Calculated properties

r²SCAN+rVV10 run on C7H6BFO2 [P-1] finished: band gap pressure coefficient = -188 meV/GPa, calculated band-gap deformation potential dE_g/d ln V = 2.20 eV, calculated logarithmic volume derivative of the minimum direct bandgap = 0.71 eV, B = 11.7 GPa
r²SCAN run on 2H-CuAlO2 finished: band gap pressure coefficient = 19.3 meV/GPa, calculated band-gap deformation potential dE_g/d ln V = -3.49 eV, calculated logarithmic volume derivative of the minimum direct bandgap = 1.36 eV, B = 181 GPa [experiment: CuAlO2 (R-3m): bulk modulus = 200 GPa (high-pressure X-ray diffraction)]
r²SCAN+U run on Sr2MnTeO6 [I4/m] finished: band gap pressure coefficient = -9.7 meV/GPa, calculated band-gap deformation potential dE_g/d ln V = 1.31 eV, calculated logarithmic volume derivative of the minimum direct bandgap = 1.30 eV, normalized volume derivative of the magnetic moment, (V/M)(dM/dV) = 0.08, B = 135 GPa
r²SCAN+rVV10 run on C16H26N2O7 [P1] finished: band gap pressure coefficient = 34.5 meV/GPa, calculated band-gap deformation potential dE_g/d ln V = -0.52 eV, calculated logarithmic volume derivative of the minimum direct bandgap = -0.66 eV, B = 15.0 GPa
r²SCAN+rVV10 run on Ba8AuP5 [I-4] finished: band gap pressure coefficient = -23.4 meV/GPa, calculated band-gap deformation potential dE_g/d ln V = 0.82 eV, calculated logarithmic volume derivative of the minimum direct bandgap = 0.53 eV, B = 34.9 GPa
r²SCAN run on Ti2NiRuSb2 [I-42d] finished: band gap pressure coefficient = -1.9 meV/GPa, calculated band-gap deformation potential dE_g/d ln V = 0.28 eV, calculated logarithmic volume derivative of the minimum direct bandgap = 0.15 eV, B = 148 GPa
r²SCAN+rVV10 run on C8H5KO4 [Pca2_1] finished: band gap pressure coefficient = -18.2 meV/GPa, calculated band-gap deformation potential dE_g/d ln V = 0.28 eV, calculated logarithmic volume derivative of the minimum direct bandgap = 0.28 eV, B = 15.3 GPa
r²SCAN run on half-Heusler HoPtSb (remark: 4f levels left out) finished: band gap pressure coefficient = 72.3 meV/GPa, calculated band-gap deformation potential dE_g/d ln V = -8.08 eV, calculated logarithmic volume derivative of the minimum direct bandgap = -8.08 eV, B = 112 GPa
r²SCAN run on SrMgB2O5 [P2_1/c] finished: band gap pressure coefficient = 84.8 meV/GPa, calculated band-gap deformation potential dE_g/d ln V = -6.66 eV, calculated logarithmic volume derivative of the minimum direct bandgap = -6.62 eV, B = 78.5 GPa
r²SCAN run on BaCu2F8 [I-4] finished: band gap pressure coefficient = -16.5 meV/GPa, calculated band-gap deformation potential dE_g/d ln V = 0.47 eV, calculated logarithmic volume derivative of the minimum direct bandgap = 0.69 eV, B = 28.5 GPa
r²SCAN run on CsPO3 [Pnma] finished: band gap pressure coefficient = 184 meV/GPa, calculated band-gap deformation potential dE_g/d ln V = -3.80 eV, calculated logarithmic volume derivative of the minimum direct bandgap = -4.04 eV, B = 20.6 GPa
r²SCAN run on PtTiO4 [I41md] finished: band gap pressure coefficient = 5.3 meV/GPa, calculated band-gap deformation potential dE_g/d ln V = -1.30 eV, calculated logarithmic volume derivative of the minimum direct bandgap = -1.31 eV, B = 244 GPa
r²SCAN+rVV10 run on CH6N6O5 [P-1] finished: band gap pressure coefficient = 11.3 meV/GPa, calculated band-gap deformation potential dE_g/d ln V = -0.31 eV, calculated logarithmic volume derivative of the minimum direct bandgap = -0.40 eV, B = 27.5 GPa
r²SCAN+U run on langasite-type Sr3Fe3TaSi2O14 finished: band gap pressure coefficient = -8.0 meV/GPa, calculated band-gap deformation potential dE_g/d ln V = 0.77 eV, calculated logarithmic volume derivative of the minimum direct bandgap = 0.44 eV, normalized volume derivative of the magnetic moment, (V/M)(dM/dV) = 0.08, B = 97.3 GPa
r²SCAN+rVV10 run on Sr3SbAs [P2_1/c] finished: band gap pressure coefficient = 41.4 meV/GPa, calculated band-gap deformation potential dE_g/d ln V = -1.37 eV, calculated logarithmic volume derivative of the minimum direct bandgap = -1.37 eV, B = 33.0 GPa
r²SCAN+U run on Sr2LaWO6 [C2/m] finished: band gap pressure coefficient = -10.1 meV/GPa, calculated band-gap deformation potential dE_g/d ln V = 1.32 eV, calculated logarithmic volume derivative of the minimum direct bandgap = 1.11 eV, normalized volume derivative of the magnetic moment, (V/M)(dM/dV) = 0.25, B = 130 GPa